Simulation summary

Crystal  Space group  Case  Functional  Remark  Result  experiment
AgBr  Fm-3m  on the lattice of AgCl  DFT (PBE)  -  calculated smallest direct gap 2.884 eV  unstrained AgBr (phase not stated): smallest direct gap = 4.44 eV (4.2 K, exciton peak plus binding energy, optical absorption)
hexagonal lithium phosphide  P6₃/mmc  -  r2SCAN meta-GGA  -  hole mass (harmonic mean over directions) 0.689 m_e  -
TiTaCN  P4/mmm  -  DFT (PBE)  -  density of states within about 0.2 eV of the Fermi level 0.356 states/eV per atom; mean Fermi velocity 7.686 10⁵ m/s  -
Hf2TiTaN4  I-4m2  -  DFT (PBEsol)  -  density of states within about 0.2 eV of the Fermi level 0.394 states/eV per atom; shear modulus (Hill average) 170.9 GPa; Young's modulus (Hill average) 431.5 GPa; elastic constant C11 675.7 GPa; elastic constant C12 118.4 GPa; elastic constant C13 116.5 GPa  -
Ti₂TaNbC₄  P4/mmm  -  DFT (PBE)  -  formation energy -0.81 eV per atom  -
NbWC  Pmn21  on the lattice of VWC  DFT (PBEsol)  -  mean distance to the nearest neighbour 2.054 Å; mean distance from the Nb site to its 3 nearest neighbours 2.079 Å  -
Ta₃HfC₄  P4/mmm  -  r2SCAN meta-GGA  doubtful: it includes the strain energy of another functional's geometry  formation energy -0.84 eV per atom  -
Ca₃SbCl₃  Pm3̄m  -  PET-MAD-S 1.6 (machine-learned potential)  -  formation energy -2.17 eV per atom  -
ZnSiN2  R-3m  -2% biaxial strain in the (11-20) plane  DFT (PBEsol)  -  shear modulus (Hill average) 150.8 GPa; Young's modulus (Hill average) 385.4 GPa; energy relative to the unstrained cell 13.73 meV/atom; mean in-plane stress, positive in tension -12.54 GPa; Poisson's ratio (Hill average) 0.278  -
IrCuAl  F4̄3m  -  PET-OMAD-S (machine-learned potential)  without LO-TO splitting  highest zone-center phonon frequency 277 cm⁻¹  -
rock-salt SnTe  Fm-3m  -  PET-OMAD-S (machine-learned potential)  -  bulk modulus 44 GPa  bulk modulus = 43.5 GPa (cubic, 300 K)
ordered Sc₀.₂₅Al₀.₇₅N  P3m1  -  DFT (PBEsol)  -  formation energy -1.50 eV per atom  -
fcc Ir  Fm-3m  +1.2% uniaxial strain along [001]  MEAM (force field)  -  volume 14.2 Å³ per atom  unstrained Ir (Fm-3m): volume = 14.15 Å³/atom (diffraction)
alpha-tantalum hemicarbide  P3̄m1  ε_biax = -3.6% in the (0001) plane  r2SCAN meta-GGA  doubtful  mean Fermi velocity 4.387 10⁵ m/s  -
SrGaSiH  P3m1  ε_biax = +3.6% in the (0001) plane  PET-OMat-S (machine-learned potential)  -  energy relative to the unstrained cell 21.22 meV/atom; mean in-plane stress, positive in tension 4.666 GPa  -
cubic mercuric telluride  F4̄3m  -  Stillinger-Weber (force field)  -  volume 33.7 Å³ per atom  volume = 33.70 Å³/atom (diffraction)